r2SCAN predicts that hexagonal YAuSb [P6_3/mmc] has a V/N of 24.6 Å³/atom.
r2SCAN predicts that trigonal BaSi2 [P-3m1] has a V/N of 25.5 Å³/atom. Experimentally, BaSi2 (P-3m1) has a volume of 25.20 Å³/atom (diffraction).
r2SCAN+rVV10 gives Sr5In2Bi6 [Pbam] a width of the energy window where the principal components of Re ε differ in sign of 0.01 eV, a C*ab of 5, a CIE 1976 lightness (L*) of 71, an a* (+ red, − green) of 0.00, a b* of -5 and a minimum ħω_p over polarizations of 0.66 eV.
an optimally tuned hybrid (PBE-based) predicts that monoclinic double perovskite Sr2YNbO6 has an optimally tuned short-range exact-exchange fraction of 24.7 % and a spread of the Wannier function used for tuning of 1.28 Å².
r2SCAN+rVV10 gives cubic Cs3SbS3 [P2_13] a V/N of 38.1 Å³/atom.
PBEsol predicts that tetragonal LiZn2GaS4 [I-42m] (temperature: 300) has a κL along the c axis at 300 K from the phonon BTE with PBEsol of 16.31 W m⁻¹ K⁻¹.
r2SCAN predicts that D022 NbAl3(112) [I4/mmm] has a work function Φ of 4.30 eV.
r2SCAN+rVV10 gives the (301) surface of Ta8Os [I4/mmm] a work function Φ of 4.84 eV.
r2SCAN+rVV10 gives orthorhombic Sc5Si6 [Cmmm] a density of 3.36 g/cm^3, a formation energy with respect to competing phases of 27 meV atom⁻¹, a cohesive energy of 5.33 eV atom⁻¹ and an electronic DOS g(EF) of 0.369 per eV per atom.
r2SCAN predicts that hexagonal Ca3AlN3 [P6_3/m] has a modulus of rigidity of 54 GPa and an E of 133 GPa.
r2SCAN+rVV10 predicts that monoclinic Zr8C4N3 [C2/m] has a modulus of rigidity of 156 GPa and an E of 381 GPa.
r2SCAN gives the (101) surface of HfCuSi [Pnma] a work function Φ of 4.58 eV.
r2SCAN gives TbS [Fm-3m] an enthalpy of formation of -2.30 eV atom⁻¹.
DD-RSH-CAM with spin-orbit coupling predicts that ZrOTe [P4/nmm] has a computed energy gap of 1.06 eV.
r2SCAN+rVV10 predicts that orthorhombic Ag2TeSe2 [Cmc2_1] has a density of 6.25 g/cm^3, a formation energy with respect to competing phases of 129 meV atom⁻¹ and a cohesive energy of 2.81 eV atom⁻¹.
Boltzmann equation in r2SCAN+U gives monoclinic Y5Mo2O12 [C2] (remark: without scattering by spins) a κL,max/κL,min at 300 K from the r²SCAN+U phonon BTE of 1.29, a κ_lat along the lowest-conductivity axis (T = 300 K, BTE, r²SCAN+U) of 1.74 W m⁻¹ K⁻¹ and an average lattice thermal conductivity at 300 K (r2SCAN+U) of 1.96 W m⁻¹ K⁻¹.
r2SCAN predicts that Ca3UO6 [R-3] has a compression modulus of 103 GPa.
r2SCAN+rVV10 predicts that rock-salt BaPo has an enthalpy of formation of -1.86 eV atom⁻¹.
phonons at Γ and the response to a field (r2SCAN+rVV10) predicts that monoclinic Sr2Cu2ThSe5 [C2/m] has a static dielectric constant used in AMSET of 16.0 and an effective phonon energy for polar optical scattering of 19 meV.
r2SCAN with independent particles and HSE06's gap, at 532 nm predicts that trigonal SrZn7O8 [P3m1] (gap: HSE06, wavelength: 532, thickness: 500) has a refractive index n at 532 nm (below the direct band gap) of 2.07 and an optical birefringence at λ = 532 nm (provided ħω is below the direct bandgap) of 0.022.
r2SCAN predicts that V2RhC [P63/mmc] has an enthalpy of formation of -0.55 eV atom⁻¹.
Boltzmann equation in r2SCAN gives monoclinic PtSnO4 [P2/m] (temperature: 300) a r2SCAN direction-averaged lattice thermal conductivity κL at 300 K of 28.63 W m⁻¹ K⁻¹, a lowest directional κL at 300 K (r2SCAN, phonon BTE) of 20.06 W m⁻¹ K⁻¹, a ratio of κL in the most conductive direction to that in the least conductive at 300 K (Boltzmann transport, r²SCAN) of 2.16, an average phonon broadening relative to mode frequency at 300 K from the BTE with the r2SCAN functional of 0.92 % and a ratio of coherence conductivity κc to total lattice thermal conductivity κL at 300 K (BTE with the r2SCAN functional) of 0.72 %.
r2SCAN+rVV10 gives trigonal GaSnS3 [P-31m] a net magnetization of 0.00 μB/atom.
r2SCAN predicts that Sr5In3 [I4/mcm] has an enthalpy of formation of -0.45 eV atom⁻¹.
r2SCAN+U, with PBEsol+U's ε∞ predicts that delafossite CuFeO2 [R-3m] has a static k value of 17.1.
r2SCAN predicts that orthorhombic Y4Ir3Ge [Pmm2] has an enthalpy of formation of -0.88 eV atom⁻¹.
PBEsol gives orthorhombic ZrTiCo [Imma] a modulus of rigidity of 65 GPa and an E of 170 GPa.
r2SCAN predicts that orthorhombic Sc4C2S [Cmcm] has a compression modulus of 120 GPa.
r2SCAN gives tetragonal Ca3Ta2O8 [I4_1/a] a density of 5.93 g/cm^3, a formation energy with respect to competing phases of 25 meV atom⁻¹ and a cohesive energy of 6.76 eV atom⁻¹.
Boltzmann equation in r2SCAN+U gives Na2Cu5Si4O14 [P-1] a wave-like tunneling fraction of the lattice thermal conductivity at 300 K from the Boltzmann transport equation with r2SCAN+U of 9.72 % and a mean relative phonon linewidth at 300 K (BTE, r2SCAN+U) of 1.98 %.
r2SCAN+rVV10, for its lowest face gives 4H-NbSe2 [P-6m2] a surface formation energy per unit area of 0.19 J m⁻² and a Φ of 5.63 eV. As measured, NbSe2 (P63/mmc) has a work function of 5.9 eV.
r2SCAN predicts that cubic Tl3TaSe4(110) [I-43m] has a VBM depth below vacuum of 5.45 eV.